Simulation summary

Compound & Symmetry & Theory & Remark & Result & experiment \\
\hline
CsSrH3 & Pm-3m & hybrid DFT (HSE06) & - & calculated energy gap 3.85 eV & - \\
VMn$_{2}$B$_{4}$(110) slab & Immm & DFT (r2SCAN) & - & E$_{vac}$ − E$_{F}$ 4.72 eV & - \\
MoCr22C6 & Fm-3m & DFT (r2SCAN) & - & maximum local magnetic moment 2.31 μ_B; saturation magnetization 0.00 T; Fermi-level spin polarization magnitude 0.00 % & - \\
cubic spinel AgIn$_{5}$S$_{8}$ & F$\bar{4}$3m & HSE06 with spin-orbit coupling & - & calculated energy gap 0.94 eV & AgIn5S8 (alloy, Fd-3m): band gap = 1.9 eV (20 K, optical absorption edge) \\
Mn$_{2}$Fe$_{3}$Al$_{4}$ & C2/m & DFT (r2SCAN) & - & mass density 5.52 g cm⁻³; decomposition energy ΔE$_{d}$ (compound minus competing phases) 104 meV/atom; cohesive energy per atom 4.04 eV atom⁻¹; D(E$_{F}$) 0.49 per eV per atom & - \\
Na$_{3}$FeO$_{3}$ & P2$_{1}$/c & the RPA on the spins' coupling (on r2SCAN+U's orbitals) & - & RPA energy difference ΔE = E(AFM) − E(FM) -132 meV per magnetic atom; RPA superexchange coupling across one anion -66.1 meV & - \\
Mg$_{2}$Cu$_{3}$Zn & P6$_{3}$/mmc & DFT (r2SCAN) & - & total magnetic moment per atom 0.00 μB/atom & - \\
Ti4NbCo5 & P4/mmm & DFT (PBEsol) & - & bulk modulus K 193 GPa & - \\
TiCoNi2 & Amm2 & DFT (r2SCAN) & - & total magnetic moment per atom 0.23 μB/atom & - \\
Sr3Mn2O7 & I4/mmm & r2SCAN+DMFT at 600 K & - & relative DMFT spectral weight of the magnetic ions at the poorer gap edge (taken as 0 for no gap or a gap set by a wide band) 61 % & - \\
Li2CdGeO4 & Pmn21 & AFQMC on cohesion (with the RPA's size correction) & - & atomisation energy per atom calculated with AFQMC 4.406 eV atom⁻¹; ratio of the correlation contribution to the total cohesive energy 38 % & - \\
Fe$_{3}$Al$_{4}$ & I4/mmm & DFT (r2SCAN) & the magnetic order is undecided & maximum local magnetic moment 2.42 μ_B; saturation magnetization 0.55 T; Fermi-level spin polarization magnitude 14 %; FM stabilisation energy against the most favourable competing order 2 meV per magnetic atom & - \\